First-principles data

- intermetallic W4Ag in I4/mmm: GGA-PBEsol E_f 0.45 eV atom⁻¹
- Br2H4MnO2 in C2/m: r²SCAN (remark: not the ground state) E_f -1.17 eV atom⁻¹
- intermetallic TaMo2 in Cmcm: GGA-PBEsol E_f -0.16 eV atom⁻¹
- Bi4GeSnTe8 in C2/m, two-dimensional (2D) nanosheet, 1 layer thick: r2SCAN+rVV10 (remark: doubtful: it includes the strain energy of another functional's geometry) E_f -0.19 eV atom⁻¹
- chromium iron nickel sulfide (CrFeNi4S8) in F-43m: r²SCAN (remark: doubtful: it includes the strain energy of another functional's geometry) E_f -0.42 eV atom⁻¹
- Hf7ZrSi8 in C2: PET-OMat-S (machine-learned potential) E_f -0.83 eV atom⁻¹
- As3Nb4O16P in P1: GGA-PBEsol E_f -2.15 eV atom⁻¹
- intermetallic TlInBi2 in Pmma: SevenNet-0 (machine-learned potential) E_f 0.00 eV atom⁻¹
- Al2AsI in Cm: LDA (remark: doubtful: it includes the strain energy of another functional's geometry) E_f -0.28 eV atom⁻¹
- scandium indium nitride (ScInN2) in P4/mmm: r2SCAN+SOC (remark: doubtful: it includes the strain energy of another functional's geometry) E_f -1.00 eV atom⁻¹
- rock-salt GeTe: PET-OMAD-S (machine-learned potential) E_f -0.10 eV atom⁻¹; vs measured: GeTe (R3m): formation enthalpy = -0.169 eV/atom (298 K)
- strontium scandium vanadium oxide (Sr2ScVO6) in I4/m: LAK (remark: doubtful: it includes the strain energy of another functional's geometry) E_f -3.30 eV atom⁻¹
- intermetallic AgPbSn in Fmmm: r²SCAN (remark: doubtful: it includes the strain energy of another functional's geometry) E_f 0.08 eV atom⁻¹
- S5Se3Sn4 in Cm: PBE+D3(BJ) E_f -0.46 eV atom⁻¹
- α-O2Te: r2SCAN+D4 (remark: doubtful: it includes the strain energy of another functional's geometry) E_f -1.16 eV atom⁻¹; vs measured: formation enthalpy = -322.6 kJ/mol (298 K)
- wurtzite MgO: GGA-PBEsol E_f -2.71 eV atom⁻¹; vs measured: MgO (Fm-3m): formation enthalpy = -601.7 kJ/mol (298 K, Kubaschewski thermochemical tables)